DFT results

CuCo (space group Pmmn) was studied in PET-OMat-S (machine-learned potential), where its volume per atom equals 11.3 Å3/atom. ordered W0.5Mo0.5 (space group Ama2) (ε_biax = +0.8% in the (010) plane) was studied in r2SCAN, where its volume per atom equals 16.2 Å3/atom. SnPtS2Te2 (space group P2/m) was studied in PBEsol, where its volume per atom equals 24.1 Å3/atom. ordered Ta0.5Nb0.5P (space group P4/mmm) was studied in PET-MAD-S 1.6 (machine-learned potential), where its volume per atom equals 16.2 Å3/atom. Within MACE-MPA-0 (machine-learned potential), Ba2ZrSnO6 (space group P4/mmm) is found to have a volume per atom of 15.0 Å3/atom. VNb3O8 (space group C222) was studied in WC, where its volume per atom equals 11.3 Å3/atom. In experiments on YSb (Fm-3m), the volume is 29.28 Å³/atom (diffraction). Within r2SCAN, rock-salt YSb (space group Fm-3m) is found to have a volume per atom of 29.9 Å3/atom. Within PBE, ordered In0.5Ga0.5N (space group P3m1) (ε_biax = +1% in the (10-10) plane) is found to have a volume per atom of 14.1 Å3/atom.